Simulation summary

DFT (PBE) run on MnMoGe₂ (space group #4), -2% equibiaxial strain in (001) finished: longest Ge bond length in the first coordination shell = 3.122 angstrom, (001) out-of-plane strain = 1.438 %
PBE+U run on CsMn₃As₅O₁₉ (space group #8) finished: mean atomic volume = 16 Å³ per atom
DFT (PBE) run on YSc2InN4 (space group R3m) finished: unit-cell edge length a = 3.316 angstrom, lattice parameter c = 32.00 angstrom, crystal density = 5.717 g cm⁻³, average nearest-neighbor distance = 2.312 angstrom, shortest bond length from N to its first coordination sphere = 2.266 angstrom, longest N bond length in the first coordination shell = 2.387 angstrom
SevenNet-0 (machine-learned potential) run on PbZrO₃ (space group #38) finished: ΔH_f = -2.5 eV/atom
DFT (PBEsol) run on RbLiTa₂O₆ (space group #155) finished: hole effective mass (harmonic mean over directions) = 1.884 m_e
DFT (PBEsol) run on ZrTiGe₂ (space group #38) finished: average DOS within approximately ±0.2 eV of the Fermi level = 0.439 states/eV per atom, average electron speed at the Fermi level = 3.538 10⁵ m/s
DFT (PBEsol) run on CoNiAl₂ (space group #123) finished: average DOS within approximately ±0.2 eV of the Fermi level = 0.496 states/eV per atom, average electron speed at the Fermi level = 4.574 10⁵ m/s, spin polarisation in the vicinity of the Fermi level = 14.97 %, maximum local spin moment = 0.495 μ_B
DFT (r2SCAN) run on Mo₂SSe₃, ultrathin sheet, uniaxial ε = +2% along the shortest lattice translation (remark: doubtful) finished: ionization potential (IP) = 5.5 eV
WC run on CsCl-type BePd (remark: doubtful) finished: average DOS within approximately ±0.4 eV of the Fermi level = 0.338 states/eV per atom
PBE+D3(BJ) run on rhombohedral Sb (space group R-3m), at 1.5 GPa finished: mean atomic volume = 29 Å³ per atom [lab value: Sb (R-3m) at ambient pressure: volume = 29.96 Å³/atom (4 K, diffraction)]
DFT (PBE) run on HgZn₂O₃ (space group #5) finished: ΔH_f = -1.0 eV/atom
DFT (PBE) run on MnCdZn₂O₄ (space group #156) finished: magnetization M = 0.6 μB/atom